DFT results

CrNbSe4 in P-6m2, no. 187 was studied in DFT (LDA) (remark: doubtful), where its density of states within about 0.2 eV of the Fermi level equals 0.499 states/eV per atom. Ag2MnV3O8 in R3m, no. 160 was studied in DFT (PBE) (remark: not the ground state), where its density equals 5.513 g/cm³, its mean distance to the nearest neighbour equals 1.990 Å, its lattice constant a equals 5.789 Å, its lattice constant c equals 17.17 Å and its mean distance from the Ag site to its first shell of neighbours equals 2.370 Å. Within LDA (VWN), L12-ordered Fe3Pt is found to have a density of states within about 0.2 eV of the Fermi level of 1.364 states/eV per atom, a spin polarisation near the Fermi level of -12.83 % and a largest spin moment on one atom of 2.426 μB. When Fe3Pt (Pm-3m) is measured, the ordered moment is 2.7 μB (for Fe). Within DFT (PBEsol), ordered Ta0.5Nb0.5Sb in Imm2, no. 44 is found to have a lattice constant a of 3.680 Å, a lattice constant b of 3.705 Å, a lattice constant c of 12.09 Å, a density of 10.43 g/cm³, a mean distance to the nearest neighbour of 2.768 Å and a shortest distance from Nb to its first shell of neighbours of 2.764 Å. Within PBE+D3(BJ), CdI2-type hafnium(IV) sulfide (under uniaxial strain of -1% in the [1-100] direction) is found to have a lowest optical phonon at the zone centre (negative if imaginary) of 152.1 cm⁻¹, a mean electronic relative permittivity of 9.170 and a long-wavelength refractive index (mean over directions) of 3.028. Experiment gives unstrained HfS2 (P-3m1) an electronic permittivity of 6.2 (in the basal plane) and a refractive index of 2.49. ordered Hf1.5Zr0.5N in Amm2, no. 38 was studied in AM05, where its volume equals 15.3 Å³/atom. Co7FeNi8 in Fmmm, no. 69 was studied in DFT (PBE), where its magnetic moment equals 1.25 μB/atom. Within optB88-vdW, Li4TaBiV2O12 in R3, no. 146 is found to have a calculated smallest direct gap of 1.635 eV. Sc4AlInN6 in C2/m, no. 12 was studied in DFT (PBE) (remark: doubtful: it includes the strain energy of another functional's geometry), where its formation energy equals -1.33 eV/atom. Within PET-OMat-S+D3(BJ) (machine-learned potential), ordered Hg0.5Zn0.5S in P3m1, no. 156 (under uniaxial strain of -1% in the [11-20] direction) is found to have a volume of 22.4 Å³/atom. Within rev-vdW-DF2, MoSTe in R3m (+2.4% biaxial strain in the (0001) plane) (remark: without LO-TO splitting) is found to have a highest zone-center phonon of 387 cm-1. ordered Sc0.5In0.5N in Pm, no. 6 was studied in LDA (VWN), where its hole mass (harmonic mean over directions) equals 0.580 m_e. Within PBE+D3(BJ), mercury monoxide in P3221, no. 154 ((0001) in-plane biaxial strain of +1.5%, no out-of-plane cell relaxation) (remark: without LO-TO splitting) is found to have a highest zone-center phonon of 556 cm-1. In2CO in P-6m2 was studied in MS2, where its density of states within about 0.2 eV of the Fermi level equals 0.112 states/eV per atom. InAuO in Cmme, no. 67 was studied in DFT (PBEsol) (remark: doubtful), where its lattice constant b equals 8.485 Å and its mean distance from the Au site to its 2 nearest neighbours equals 2.014 Å. HfSnS2Se2 in Pm (+0.8% biaxial strain in the (100) plane) was studied in PBE+D3(BJ), where its longest distance from S to its first shell of neighbours equals 2.764 Å and its strain normal to the (100) plane equals -0.702 %. Within SevenNet-l3i5 (machine-learned potential), YSc2In2N5 in Imm2, no. 44 (under uniaxial strain of +1% in the [100] direction) is found to have a volume of 12.9 Å³/atom. Within DFT (PBEsol), SrAu5 in P6/mmm, no. 191 (remark: doubtful) is found to have a mean distance to the nearest neighbour of 2.868 Å, a lattice constant c of 4.590 Å and a mean distance from the Au site to its first shell of neighbours of 2.801 Å. When it is measured, a = 5.627, c = 4.616 Å (diffraction). Within DFT (PBEsol), HfMoN2 in P-3m1, no. 164 is found to have a mean Fermi velocity of 3.939 10⁵ m/s. Within DFT (r2SCAN), RbPbI2Br in Pmmm, no. 47 is found to have a lattice constant a of 4.569 Å, a lattice constant b of 5.826 Å, a lattice constant c of 8.472 Å, a density of 4.613 g/cm³, a mean distance to the nearest neighbour of 3.302 Å and a shortest distance from Pb to its first shell of neighbours of 2.913 Å. Within MACE-MPA-0 (machine-learned potential), antiperovskite ZnCo3C is found to have a volume of 10.4 Å³/atom. Within optB88-vdW, CGeSi14 in P-42m, no. 111 is found to have a calculated smallest direct gap of 0.376 eV. ZrSnS2Se2 in C2, no. 5 (under uniaxial strain of -1.5% in the [010] direction) was studied in PET-OMat-S (machine-learned potential), where its volume equals 33.4 Å³/atom. titanium(IV) oxide in P42/nmc, no. 137 was studied in DFT (PBEsol) (remark: doubtful: the cell is unstable against strain in DFT), where its elastic constant C11 equals 299.2 GPa, its elastic constant C12 equals 330.9 GPa, its elastic constant C13 equals 67.40 GPa, its elastic constant C33 equals 193.6 GPa and its elastic constant C44 equals -151.9 GPa. Bi2TiWO8 in C2, no. 5 was studied in DFT (PBE), where its volume equals 13.3 Å³/atom. Mg2HgSeTe2 in I-4m2, no. 119 was studied in DFT (PBEsol), where its elastic Debye temperature equals 170.4 K. Cu2AlGaO4 in P-3m1 was studied in RPBE, where its calculated smallest direct gap equals 1.942 eV. Within optB86b-vdW, ordered Zr0.5Ti0.5Se2 in P-4m2, no. 115 (4.5 GPa) (remark: doubtful) is found to have a density of states within about 0.2 eV of the Fermi level of 0.130 states/eV per atom. An ultrathin sheet of NiClI (biaxial strain ε∥ = -0.5%) was studied in vdW-DF2, where its magnetic moment equals 0.67 μB/atom. Within PW91, NbFe in Cmmm, no. 65 (remark: not the ground state) is found to have a calculated band gap of 0.00 eV. ScGa2N3 in P3m1, no. 156 was studied in PET-OMat-S (machine-learned potential), where its volume equals 12.7 Å³/atom. Within DFT (PBEsol), ordered Ba0.5Sr0.5Hf0.5Ti0.5O3 in Pmmm, no. 47 (under uniaxial strain of -3% in the [001] direction) is found to have a volume of 12.9 Å³/atom.